Q: What does PET-OMat-S (machine-learned potential) give for FeCo₄ (C2/m) (uniaxial ε_[100] = +3%, ε_⊥ = 0)?
A: The strain-induced change in total energy is 10.02 meV atom⁻¹ and the uniaxial stress (tension positive) is 9.235 GPa.

Task: estimate the PBE+D3(BJ) result for Ta₂WReS₈ (Pmm2) (-1% isotropic strain within the (010) plane).
Answer: near-Fermi-level density of states (DOS, window half-width ≈ 0.4 eV) 0.221 states/eV per atom, strain-induced change in total energy 3.314 meV atom⁻¹ and half-trace of the in-plane stress tensor (compression negative) -2.860 GPa

Task: estimate the r2SCAN result for CdSnMgO₃ (Pmm2) (at 12 GPa).
Answer: density 6.893 g cm⁻³, mean NN distance 2.086 Å, shortest Mg–neighbor distance in the first coordination shell 1.903 Å, maximum first-shell bond length around magnesium 2.228 Å and relative volume change -29.58 %

Q: What does PBE give for CaMg9Co2 (P6/mmm) (+1.6% uniaxial strain along [1-100], other dimensions held)?
A: The near-Fermi-level density of states (DOS, window half-width ≈ 0.4 eV) is 0.770 states/eV per atom, the strain-induced change in total energy is 1.305 meV atom⁻¹ and the uniaxial stress (tension positive) is 0.970 GPa.

When GeBi2Te4 (R-3m) is measured, the volume is 29.61 Å³/atom (diffraction).
Task: estimate the PBE result for GeBi₂Te₄ (I4̄m2).
Answer: average volume per atom 34 Å^3/atom

Q: What does HSE06 give for a sheet of Hf₆S₁₀TeSe (+3% in-plane biaxial strain)?
A: The calculated E_g is 1.8 eV.

In the lab, MgGeO3 (C2/c) shows a volume of 10.88 Å³/atom (293 K, diffraction).
Task: estimate the PBEsol result for clinopyroxene MgGeO3 (C2/c).
Answer: average volume per atom 11 Å^3/atom

Experiment gives KBe2BO3F2 (R32) a = 4.429 Å (R32 layered structure, 300 K, synchrotron powder XRD) and a density of 2.41 g/cm³ (single crystal).
Q: What does PBE give for KBBF (KBe2BO3F2) (R32)?
A: The length of lattice vector a is 4.459 Å, the unit-cell edge length c is 19.49 Å, the density is 2.285 g cm⁻³ and the mean NN distance is 1.612 Å.

Task: estimate the PW91 result for GeBiSbTe4 (I-4m2).
Answer: average volume per atom 34 Å^3/atom

Task: estimate the revPBE+D3(BJ) result for thallium (P6₃/mmc).
Answer: lowest optical phonon frequency at Γ (imaginary shown as negative) 37.29 cm^-1

Q: What does PET-OMat-S (machine-learned potential) give for GeScSbSe₄ (I4̄m2) (uniaxially strained by +2.4% along [001])?
A: The average volume per atom is 26 Å^3/atom.

Experimentally, unstrained LiNbO3 (trigonal, R3c) has a band gap of 4.0 eV.
Task: estimate the HSE06@PBE result for ferroelectric LiNbO3 (R3c) (+2% uniaxial strain along [11-20], other dimensions held).
Answer: calculated E_g 5.4 eV

Q: What does PBE give for BST50 (P4/mmm) (uniaxially strained by +0.8% along [001])?
A: The average volume per atom is 13 Å^3/atom.

Task: estimate the LDA result for alpha-nickel(II) sulfide (P6₃/mmc) (remark: doubtful).
Answer: mean carrier speed at the Fermi energy 3.662 10⁵ m/s

Q: What does PBEsol give for Al₅P₃As₂ (I4̄m2) (-1.5% isotropic strain within the (110) plane)?
A: The calculated E_g is 1.2 eV.

Q: What does PBEsol give for a sheet of Ga4SeS3 (+1.6% uniaxial strain in its plane, at right angles to a shortest lattice vector) (remark: doubtful)?
A: The ionization potential (IP) is 6.1 eV.

Q: What does r2SCAN give for rock salt hafnium nitride (Fm3̄m) (remark: without LO-TO splitting)?
A: The ω_max(Γ) is 500 cm^-1.

Task: estimate the PBE result for Al₂PAs (R3m) (+1.2% isotropic strain within the (0001) plane).
Answer: average volume per atom 23 Å^3/atom

Task: estimate the r2SCAN result for magnesium tin nitride (P3m1).
Answer: elastic tensor component C44 53.79 GPa, Hill-averaged Poisson ratio 0.286, polycrystalline P-wave velocity 6.437 km s⁻¹, aggregate shear-wave velocity V_S 3.525 km s⁻¹ and Debye temperature from elastic wave velocities 485.1 K

Measurements on unstrained MnPd (P4/mmm) find a band gap of 0 eV (metallic, no gap).
Q: What does SCAN give for B2 MnPd (Pm3̄m) (+1.5% isotropic strain within the (001) plane)?
A: The calculated E_g is 0.0 eV.

Experimentally, unstrained ZrO2 (tetragonal, P42/nmc) has a highest zone-centre phonon of 648 cm⁻¹ (powder, Raman spectroscopy).
Q: What does PBE give for t-zirconium dioxide (-2.4% isotropic strain within the (110) plane) (remark: without LO-TO splitting)?
A: The ω_max(Γ) is 653 cm^-1.

Task: estimate the PET-OMat-S (machine-learned potential) result for a sheet of phosphorus.
Answer: average in-plane Young's modulus of the sheet 73.68 N/m

Q: What does PBE give for orthorhombic yttrium chromite (remark: not the ground state)?
A: The average volume per atom is 11 Å^3/atom.

Task: estimate the PBE result for AlB₃P₄ (P4̄3m) (uniaxially strained by +1.5% along [111]).
Answer: average volume per atom 14 Å^3/atom